First-principles data

With r2SCAN, we obtain for Pt3Au2 [R-3m] a mean atomic volume of 16.1 Å³ per atom.
Calculations on trihafnium tetranitride (Hf3N4) [No. 166] with PBEsol yield a mean atomic volume of 11.8 Å³ per atom. Experimentally, Hf3N4 (I-43d) has a volume of 10.75 Å³/atom (diffraction).
Calculations on silver thioaluminate (AgAlS2) [No. 84] with HSE06 yield a mean atomic volume of 30.9 Å³ per atom. Measurements on AgAlS2 (P3m1) find a volume of 18.14 Å³/atom (diffraction).
Calculations on lithium ozonide (LiO3) [No. 44] with MS0 yield a mean atomic volume of 9.4 Å³ per atom. When it is measured, the volume is 9.78 Å³/atom (diffraction).
Calculations on CaPtGa6 [No. 123] with r2SCAN yield a mean atomic volume of 18.8 Å³ per atom.
Calculations on LaLuCo2Si2 [No. 74] with PET-OMat-S (machine-learned potential) (remark: doubtful: it relaxed to a cell whose proportions differ from the given one's by over 8%) yield a mean atomic volume of 18.2 Å³ per atom.
With r2SCAN, we obtain for Au2Ga2S3Se [No. 5] a mean atomic volume of 22.3 Å³ per atom.
With r2SCAN, we obtain for Lu2OSeF2 [R-3m] (+2% biaxial strain in the (11-20) plane) a mean atomic volume of 15.1 Å³ per atom.
With r2SCAN+D4, we obtain for CdAl4P4S [No. 160] a mean atomic volume of 21.1 Å³ per atom.
Calculations on MgZn7SSe7 [P3m1] with r2SCAN+rVV10 yield a mean atomic volume of 22.5 Å³ per atom.
Calculations on ZrPt2Zn [Fm-3m] with LDA yield a mean atomic volume of 15.9 Å³ per atom.
With PBEsol, we obtain for LaSc2Ga2 [No. 139] a mean atomic volume of 23.3 Å³ per atom.
With PBEsol, we obtain for Mg2STe [No. 156] a mean atomic volume of 27.5 Å³ per atom.
Calculations on CaRhSi [No. 129] with GAM yield a mean atomic volume of 19.7 Å³ per atom.
With LAK, we obtain for TiMo [No. 65] a mean atomic volume of 16.6 Å³ per atom.
Calculations on BaLaPd2P2 [P-3m1] (at 3 GPa) with MS0 yield a mean atomic volume of 21.9 Å³ per atom.